Crystal	Space group	Case	Method	Remark	Result	experimental value
Ba2YInSe5	Cmc21	-	revPBE	-	volume 31.9 Å³ per atom	volume 29.37 Å³/atom (153 K, diffraction)
alpha-cesium chloride	Pm-3m	on the r2SCAN+rVV10 structure	an optimally tuned hybrid with spin-orbit coupling	-	theoretical band gap 8.58 eV	band gap 8.3 eV
ZnAl2O4 spinel	Fd-3m	on the r2SCAN structure	DD-RSH-CAM with spin-orbit coupling	-	theoretical least direct gap 7.92 eV	-
pyrochlore lanthanum hafnate	-	-	RPBE	-	highest phonon at Γ with LO-TO splitting 713 cm⁻¹	-
rock salt strontium selenide	-	-	rev-vdW-DF2	-	elastic constant C33 106 GPa; elastic constant C44 21.3 GPa; elastic constant C66 21.3 GPa	-
scheelite-type barium tungstate	I41/a	-	PBEsol, under hydrostatic pressure	-	bulk modulus 62 GPa	bulk modulus 57 GPa
body-centered cubic tantalum	-	-	SCAN	-	net magnetic moment 0.00 μB per atom	-
anatase TiO2	I41/amd	-	r2SCAN+rVV10	the highest of several in any direction	LO phonon at Γ 870 cm⁻¹	-
orthorhombic chromium hexacarbonyl (CrC6O6)	Pnma	-	vdW-DF3-opt2	-	formation energy -0.79 eV per atom	-
seligmannite (PbCuAsS3)	-	-	B3LYP	-	volume 25.9 Å³ per atom	volume 22.44 Å³/atom (diffraction)
m-zirconia	-	-	LAK	-	isotropic shear modulus 87.5 GPa; isotropic Young's modulus 229 GPa; isotropic Poisson's ratio 0.309; elastic constant C11 340 GPa; elastic constant C12 156 GPa; elastic constant C13 114 GPa	shear modulus 97 GPa (monoclinic, polycrystal, extrapolated to zero porosity), Young's modulus 240 GPa (monoclinic, ceramic), Poisson's ratio 0.3 (monoclinic, ceramic)
monoclinic chromium tetraphosphide (CrP4)	C2/c	-	r2SCAN0	-	spin moment of Cr 1.98 μB	-
scheelite-type strontium molybdate	-	-	optB88-vdW	-	longitudinal speed of sound 5.07 km/s; transverse speed of sound 2.75 km/s; Debye temperature 370 K	longitudinal speed of sound 5.106 km/s (298 K, Hill average from single-crystal elastic constants, ultrasonic pulse), transverse speed of sound 2.83 km/s (298 K, Hill average from single-crystal elastic constants, ultrasonic pulse), Debye temperature 252 K (scheelite, from elastic constants)
rhombohedral Zn2In2S5	R3m	-	vdW-DF2	-	formation energy -0.68 eV per atom	-
hexagonal Hg3AsS4Cl	P63mc	-	r²SCAN	-	formation energy -0.32 eV per atom	-
monoclinic gallium telluride	-	-	r2SCAN+rVV10	-	highest phonon at Γ with LO-TO splitting 285 cm⁻¹	-